Computed values

formula & symmetry & system & observed & method & remark & result \\
\hline
Ga$_{2}$AlAs$_{3}$ (gallium aluminum arsenide) & Imm2 & +1% axial strain in the [010] direction & - & PET-OMAD-S (machine-learned potential) & - & elastic strain energy 0.650 meV atom⁻¹; axial stress under uniaxial loading (tensile positive) 0.931 GPa \\
Bi$_{2}$SbSe$_{3}$ & P3m1 & +2% (0001) biaxial strain & - & LDA & - & elastic strain energy 6.011 meV atom⁻¹; avg. in-plane stress (+ = tension) 1.716 GPa \\
In$_{5}$Ga$_{3}$S$_{8}$ (indium gallium sulfide) & C2 & - & - & GGA-PBEsol & doubtful & electron effective mass 0.31 m₀ \\
rhombohedral barium titanate & - & - & volume = 12.83 Å³/atom (diffraction) & GGA-PBE & - & volume 13.7 Å³/atom \\
InBAs2 & P3m1 & on the lattice of InBP2 & - & SCAN & - & electronic DOS in a window of about ±0.2 eV centered on the Fermi energy 0.178 states/eV per atom; ⟨v$_{F}$⟩ 4.761 10⁵ m/s \\
CrHfCN & P4/mmm & - & - & r²SCAN & - & calculated band-gap energy 0.00 eV \\
GeSi$_{2}$ & P$\bar{3}$m1 & -2.4% (0001) biaxial strain & - & Tersoff (force field) & - & volume 20.1 Å³/atom \\
Pd4SiGe3 & I4mm & -0.8% uniaxial strain along [100] & - & MACE-MPA-0 (machine-learned potential) & - & elastic strain energy 0.432 meV atom⁻¹; axial stress under uniaxial loading (tensile positive) -1.120 GPa \\
MnFePtNi intermetallic & Pmmm & (010) biaxial strain, ε$_{∥}$ = +2.4%, ε$_{⊥}$ = 0 & - & WC & - & total magnetic moment per atom 1.82 Bohr magnetons per atom \\
Mn$_{2}$Sb$_{2}$O$_{5}$ & P$\bar{3}$m1 & - & - & GGA-PBEsol & doubtful & electronic DOS in a window of about ±0.2 eV centered on the Fermi energy 0.127 states/eV per atom; spin polarization near the Fermi level 71.11 % \\
CuSn$_{3}$O$_{4}$ (copper tin oxide) & P4mm & pressure: 1 GPa & - & LDA & - & volume 15.3 Å³/atom \\
W$_{3}$Ti intermetallic & Cmmm & - & - & GGA-PBEsol & - & electronic DOS in a window of about ±0.2 eV centered on the Fermi energy 0.766 states/eV per atom; ⟨v$_{F}$⟩ 4.733 10⁵ m/s; Drude ħω_p (rms average over x, y and z) 6.556 eV; (ρλ)_avg over directions 7.530 10⁻¹⁶ Ω m² \\
Ga$_{3}$AlO$_{6}$ (gallium aluminum oxide) & Cm & +2% axial strain in the [010] direction & - & GGA-PBEsol & - & elastic strain energy 3.307 meV atom⁻¹; axial stress under uniaxial loading (tensile positive) 5.365 GPa \\
Mg$_{2}$Cd$_{2}$SeTe$_{3}$ & Pmmm & - & - & r²SCAN & - & volume 26.1 Å³/atom \\
Ga7P3Sb4 & R3m & - & - & GGA-PBEsol & - & a-axis lattice constant 4.122 angstrom; lattice parameter c 70.78 angstrom; crystallographic density D$_{x}$ 5.108 g/cm³; ⟨d$_{NN}$⟩ 2.467 angstrom; minimum distance from Sb to its nearest neighbors 2.575 angstrom; maximum distance from Sb to its first-shell neighbors 2.654 angstrom \\
Al$_{2}$AsSb & P$\bar{4}$m2 & - & - & PBEsol+D3(BJ)+SOC & - & electron effective mass 0.12 m₀ \\